{"formula": "TaSbRh6", "sg": "P4/mmm", "case": "SL with (m, n) = (1, 1)", "xc": "HSE06", "computed bandgap energy [eV]": 0.00}
{"formula": "Pb2Rh3Ba", "sg": "P6/mmm", "xc": "OFR2", "computed bandgap energy [eV]": 0.00}
{"formula": "SnHg2GeAs2P2", "sg": "P-4", "case": "SL with (m, n) = (2, 2)", "xc": "HSE06", "computed bandgap energy [eV]": 0.00}
{"formula": "Sc3InSe6", "sg": "R3", "xc": "LDA", "computed bandgap energy [eV]": 0.80}
{"formula": "ZrTiO4 (zirconium titanate)", "sg": "Pmma", "case": "SL with (m, n) = (2, 2)", "xc": "SCAN+rVV10", "computed bandgap energy [eV]": 2.47, "measured": "ZrTiO4 (alloy, Pbcn): band gap 3.65 eV (diffuse reflectance at room temperature)"}
{"formula": "GeIBr", "sg": "P-3m1", "case": "SL with (m, n) = (4, 4)", "xc": "r2SCAN50", "computed bandgap energy [eV]": 4.35}
{"formula": "cubic perovskite yttrium orthoaluminate", "xc": "GW (G0W0@HSE06)", "computed bandgap energy [eV]": 5.10}
{"formula": "AuBaSi", "sg": "P-6m2", "xc": "r2SCAN", "computed bandgap energy [eV]": 0.00}
{"formula": "C49 titanium disilicide", "xc": "LAK", "computed bandgap energy [eV]": 0.00, "measured": "band gap 0 eV (C49, metallic, no gap)"}
{"formula": "2H-CuYO2", "xc": "r2SCAN", "computed bandgap energy [eV]": 3.01, "measured": "CuYO2 (phase not stated): optical gap 3.5 eV"}
{"formula": "WMoBa2O8", "sg": "P2/c", "case": "SL with (m, n) = (2, 2)", "xc": "rSCAN", "computed bandgap energy [eV]": 4.47}
{"formula": "In4AgNi", "sg": "P4/mbm", "case": "SL with (m, n) = (2, 2)", "xc": "LDA", "computed bandgap energy [eV]": 0.00}
{"formula": "ScGaInAlN4", "sg": "P1", "case": "2 + 2 superlattice", "xc": "r2SCAN", "remark": "doubtful: the cells may differ in a second way, such as a distortion that only some of them made, so their differences needn't come from the stated change", "computed bandgap energy [eV]": 2.48}
{"formula": "TiSeS", "sg": "R3m", "case": "SL with (m, n) = (2, 2)", "xc": "HSE06", "computed bandgap energy [eV]": 0.00}
{"formula": "MnCo2Al", "sg": "Fm-3m", "xc": "WC", "computed bandgap energy [eV]": 0.00}
{"formula": "Cu4RhTi", "sg": "F-43m", "xc": "HSE06", "computed bandgap energy [eV]": 0.00}